Simulation summary

1. Co8H (Fm-3m, #225), transition: Curie: PBE force theorem Curie-Weiss temperature by the force theorem 1494 K, magnon bandwidth by the force theorem 704 meV, spin-wave stiffness by the force theorem 629 meV Å²
2. CsFeO2 (Pnma, #62): PBE largest atomic moment 3.17 μB, magnetisation 0.00 T [observed: CsFeO2 (Pbca): ordered moment 3.9 μB (for Fe, neutron powder diffraction)]